NaSO2Br in P2_1/m, #11, (010) surface plane, 11.0 Å thick layer by LDA → ionization energy 6.47 eV
indium phosphide (InP) in P4_2/mnm, #136 by r2SCAN+D3(BJ)-ATM → formation energy -0.29 eV/atom; vs experimental value: InP (F-43m): formation enthalpy -70.2 kJ/mol (298 K, tin solution calorimetry)
LaRh6Sn4 in P-6m2, Sb substituting for Sn (9-fold site), 1 in 12 by r²SCAN → density of states within about 0.4 eV of the Fermi level 0.446 states/eV per atom
Ti5Co4Al in P4/mmm, #123 by GGA-PBEsol → volume 13.4 Å³/atom
ordered ZnCl1.5Br0.5 in Pmm2, #25, S-on-Cl substitution (site 3 of 3), 1-in-12 replacement by r2SCAN+D3(BJ) → net spin moment of the cell 1 μB, largest spin moment on one atom 0.604 μB
ordered Rb2K4Sb0.5As0.5Bi in Imm2, #44 by SCAN+rVV10 (remark: doubtful: it includes the strain energy of another functional's geometry) → formation energy -0.42 eV/atom
VPdNi6 in P4/mmm, neutral Pd vacancy, 32-atom cell, from the pure elements by GGA-PBEsol → formation energy 1.54 eV
MgNiSn2 in Cmmm, #65, Co-on-Ni substitution, 1-in-9 replacement by GGA-PBEsol → substitution energy 0.36 eV